Task: estimate the DFT (LDA) result for CaAuH3 in R3m, rhombohedral (remark: doubtful: it relaxed to a cell whose proportions differ from the given one's by over 8%).
Answer: minimum optical phonon frequency ω_min at the Γ point (imaginary modes negative) -118.7 1/cm

Q: What does DFT-PBEsol give for MnAg2AuS4 in I-42m, tetragonal (biaxially strained by -0.5% in the (001) plane)?
A: The N(E) within ~0.2 eV of EF is 0.398 states/eV per atom, the near-EF spin polarization is 64.68 %, the largest atomic spin magnetic moment is 1.962 μ_B, the energy difference ΔE with respect to the unstrained lattice is 0.147 meV/atom and the half-trace of the in-plane stress tensor (compression negative) is -0.198 GPa.

Q: What does DD-r2SCANH give for Cs2ScAlTe4 in C2, monoclinic?
A: The calculated bandgap is 3.59 eV.

Task: estimate the HSEsol result for AgNi2Ga in P4/mmm, tetragonal.
Answer: N(E) within ~0.2 eV of EF 0.195 states/eV per atom

Q: What does MS1 give for Zr2TaB6 in P6/mmm, hexagonal?
A: The formation energy from the elements is -0.87 eV/atom.

Q: What does DFT-r2SCAN give for Mg3Sc3Au2 in P-62m (on the lattice of Mg3Sc3Rh2)?
A: The mean nearest-neighbour distance is 2.846 angstrom and the average nearest-neighbor distance at the 11-coordinate Au site is 2.911 angstrom.

Task: estimate the DFT-HSE06 result for Pb2CdSnSe4 in R3m, rhombohedral (uniaxial strain ε = -0.8% along [0001]).
Answer: calculated bandgap 0.63 eV

Q: What does DFT-HSE06 give for InGa2Al3P6 in P-4m2, tetragonal (pressurized to 0.5 GPa)?
A: The calculated direct gap Eg,dir is 2.326 eV.

Task: estimate the SevenNet-0+D3(BJ) (machine-learned potential) result for SiSSe in Ima2.
Answer: volume per atom 25.2 Å³ per atom

Q: What does r2SCAN+D3(BJ) give for SrPdO3 in P6_322, hexagonal (remark: doubtful)?
A: The average electron effective mass is 2.17 m_0.

Q: What does DFT-r2SCAN give for HgZnSSe in Pmm2, orthorhombic?
A: The minimum optical phonon frequency ω_min at the Γ point (imaginary modes negative) is 34.86 1/cm, the mean phonon thermal conductivity κph at a temperature of 300 K is 2.039 W/(m K) and the κl,avg (300 K, no isotope scattering) is 2.063 W/(m K).

Task: estimate the SCAN result for SrAg5 in F-43m, cubic (remark: doubtful: it includes the strain energy of another functional's geometry).
Answer: formation energy from the elements -0.16 eV/atom

Task: estimate the PET-OMat-S (machine-learned potential) result for Mg3HgTe4 in P-43m, cubic (uniaxial strain ε = +1.5% along [001]) (remark: without LO-TO splitting).
Answer: top zone-centre optical mode 257 1/cm

Task: estimate the EAM (force field) result for Pt2AgAu5 in I4/mmm, tetragonal (uniaxial strain ε = -1% along [110]) (remark: without LO-TO splitting).
Answer: top zone-centre optical mode 168 1/cm

Task: estimate the DFT-r2SCAN result for TaNb2Bi3 in I4_1md, tetragonal (remark: without LO-TO splitting).
Answer: top zone-centre optical mode 207 1/cm

Q: What does DFT-PBEsol give for strontium titanate in P2_1/m, monoclinic (uniaxial strain ε = -3% along [001])?
A: The volume per atom is 15.9 Å³ per atom.
As measured, unstrained SrTiO3 (Pm-3m) has a volume of 11.91 Å³/atom (diffraction).